r2SCAN+rVV10 gives In5Al2PAs6 (#44) a computed largest energy gap near the Fermi level of 0.710 eV and a computed energy gap between occupied and unoccupied states of 0.710 eV. r2SCAN+D3(BJ)-ATM predicts that a neutral V_C center in CsCuC2 (#131) (32-atom cell, from the pure elements) has a ΔEf of 3.85 eV. PBEsol predicts that a Mn_Co center in CoPtNi2Al4 (#99) (1 in 4) has a N(E) within ~0.4 eV of EF of 0.466 states/eV per atom and a spin polarization around the Fermi energy of 0.76 %. optB88-vdW predicts that MgZnSe2(1 1 0) (#33) (10.7 Å film) (remark: doubtful: it includes the strain energy of another functional's geometry) has a surface energy of 0.72 J/m2. HSE06 predicts that InAlN2(0 1 0) (#33) (10.0 Å film) has a VBM depth below vacuum of 6.18 eV. PBEsol gives MoMn2Al(1 1 0) (#123) (8.3 Å film) a surface energy of 2.53 J/m2. r2SCAN predicts that Zr substituting for La in LaIrAl6 (P4/mmm) (1 in 4) has an energy of substitution of 1.67 eV. PBEsol predicts that a neutral Ru-on-Sn antisite in TiRuIrSn (I-4m2) (32-atom cell, from the pure elements) has a ΔEf of 1.26 eV. PBEsol+DMFT gives CaCoO (#131) a computed band-gap energy of 0.00 eV. When NaGaO2 (Pna21) is measured, a = 5.498, b = 7.206, c = 5.298 Å (diffraction, on the paper's own axes) and the density is 3.91 g/cm³ (β-NaFeO2 type). HSE06 gives NaGaO2 (Pna21) an a of 5.565 Å, a lattice constant b of 7.138 Å, a cell parameter along the c axis of 5.329 Å, a mass per unit volume of 3.913 g/cc, a mean nearest-neighbor separation of 1.955 Å and a shortest nearest-neighbor distance of 1.839 Å. PET-OMAD-S (machine-learned potential) gives Sr2BeP2(1 0 0) (#36) (5.9 Å film) a surface energy of 0.87 J/m2. HSEsol+SOC gives Au2Cu(0 0 1) (#139) (11.4 Å film) a computed band-gap energy of 0.00 eV. r2SCAN gives Ba substituting for Ac in Na2AcBiSe4 (P2/m) (1 in 4) an a of 7.437 Å, a lattice constant b of 4.367 Å, a cell parameter along the c axis of 7.540 Å, an average bond length at the dopant site (6 nearest neighbors) of 3.192 Å and a ΔV/V (per-atom volumes) of 0.169 %. MACE-MPA-0 (machine-learned potential) predicts that gamma-tellurium dioxide(1 0 0) (10.7 Å film) has a surface energy of 0.49 J/m2. rev-vdW-DF2 gives TaNb4Ge3 (#140) a N(E) within ~0.4 eV of EF of 0.546 states/eV per atom. mBEEF predicts that Sr8N4O(0 0 1) (#216) (16.2 Å film) (remark: doubtful: it includes the strain energy of another functional's geometry) has a surface energy of 0.44 J/m2.